orthorhombic zinc selenite (Pbca)
functional: DFT (PBE)
electron effective mass m*: 0.94 m₀

monoclinic Y2AlVO7 (yttrium aluminum vanadium oxide) (Cm), lattice fixed to that of Y2GaVO7
functional: DFT (PBEsol)
avg. NN distance rNN: 1.830 Å
average distance from the Al site to its 4 nearest neighbors: 1.794 Å

monoclinic Sn8SSe3Te4 (C2/m)
functional: PET-MAD-S 1.6 (machine-learned potential)
lowest optical-branch frequency at the BZ center (negative for an imaginary mode): -69.73 cm⁻¹

trigonal AlBN2 (P3m1), at a pressure of 8 GPa
functional: AM05
hole effective mass (harmonic mean over directions): 0.876 m₀

rhombohedral CoSnSb2 (cobalt tin antimonide) (R3m)
functional: PET-OMat-S (machine-learned potential)
remark: without LO-TO splitting
ω_max(Γ): 227 cm⁻¹

hexagonal La2Mn2N3Cl3 (P-6m2)
functional: PET-OMat-S (machine-learned potential)
lowest optical-branch frequency at the BZ center (negative for an imaginary mode): -132.0 cm⁻¹

beta-Si3N4 (P63/m), +1.6% biaxial strain in the (11-20) plane, other dimensions held
functional: PET-OMAD-S (machine-learned potential)
energy relative to the unstrained structure: 9.167 meV per atom
mean in-plane stress σ∥ (positive = tensile): 8.453 GPa

L12 Ni3Fe
functional: DFT (PBEsol)
mean density of states in a window of roughly ±0.2 eV centred on EF: 0.757 states/eV per atom
spin polarization near the Fermi level: -58.88 %
arithmetic mean of the Voigt and Reuss shear moduli: 107.2 GPa
modulus of elasticity (Hill average): 277.2 GPa
elastic stiffness coefficient c11: 313.9 GPa
elastic stiffness coefficient c12: 177.9 GPa
experiment: C11 250.8 GPa (rectangular parallelepiped resonance), C12 148 GPa (298 K)

Ba2TiSnO6 (P4/mmm), +4.5% uniaxial strain along [110], other dimensions held
functional: r2SCAN meta-GGA
avg. NN distance rNN: 2.201 Å
min. Ti–1NN distance: 1.954 Å
longest Ti–neighbour distance in the first coordination sphere: 2.083 Å

ideal β-cristobalite silicon(IV) oxide, uniaxial strain ε = +2.4% along [001]
functional: DFT (PBEsol)
atomic volume: 17.2 Å^3/atom
experiment: unstrained SiO2 (Fd-3m): volume 15.04 Å³/atom (diffraction)

TaMoSe3Te, freestanding sheet, both in-plane lattice constants changed by -1%
functional: WC
calculated energy gap: 0.00 eV

ScNbPb4 (I422)
functional: LDA+SOC
mean density of states in a window of roughly ±0.2 eV centred on EF: 0.679 states/eV per atom

Al6PAs3Sb2 (P3m1), +0.8% biaxial strain in the (10-10) plane
functional: DFT (PBE)
energy relative to the unstrained structure: 1.257 meV per atom
mean in-plane stress σ∥ (positive = tensile): 1.016 GPa

monoclinic Pb6SSe5 (C2/m), at a pressure of 2 GPa
functional: PBE+SOC
remark: doubtful: the gap is so narrow that the bands may be crossed or inverted
calculated minimum vertical band gap: 0.025 eV

rhombohedral In2ScAl2N5 (indium scandium aluminum nitride) (R3m)
functional: DFT (PBE)
atomic volume: 13.5 Å^3/atom

orthorhombic Pb2SnTiO6 (lead tin titanium oxide) (Amm2)
functional: SevenNet-l3i5 (machine-learned potential)
atomic volume: 13.8 Å^3/atom

trigonal Al3PAs2 (P3m1), +1.5% biaxial strain in (0001), no Poisson relaxation
functional: HSE06@PBE
calculated minimum vertical band gap: 2.749 eV

trigonal NbVS3Te (P3m1)
functional: r2SCAN meta-GGA
mean density of states in a window of roughly ±0.2 eV centred on EF: 0.387 states/eV per atom
spin polarization near the Fermi level: 53.48 %
max. atomic spin moment ms: 0.902 Bohr magnetons

trigonal Y2Sc3AlN6 (yttrium scandium aluminum nitride) (P3m1)
functional: r2SCAN meta-GGA
calculated minimum vertical band gap: 1.378 eV

monoclinic Cd2VAsO7 (C2/m), C2/m-ordered, unlike-pair fraction 100%
functional: DFT-LDA
hole effective mass (harmonic mean over directions): 1.988 m₀
energy relative to the Cm ordering: 0.331 meV per atom

monoclinic RuPdGe2 (ruthenium palladium germanide) (P21)
functional: DFT (PBE)
remark: doubtful: it includes the strain energy of another functional's geometry
formation enthalpy: -0.30 eV atom⁻¹

bcc elemental antimony
functional: MACE-MPA-0 (machine-learned potential)
atomic volume: 26.8 Å^3/atom
experiment: Sb (R-3m): volume 29.99 Å³/atom (78 K, diffraction)

monoclinic Co3NiCu4 intermetallic (C2), under biaxial strain of -1% in the (100) plane
functional: DFT (PBEsol)
a: 4.989 Å
lattice parameter b: 9.797 Å
lattice constant c: 4.266 Å
ρ_calc: 9.500 g/cc
avg. NN distance rNN: 2.432 Å
min. Ni–1NN distance: 2.416 Å

monoclinic Ti2AlN3 (titanium aluminum nitride) (C2/m)
functional: PET-OMat-S (machine-learned potential)
bulk modulus B: 262 GPa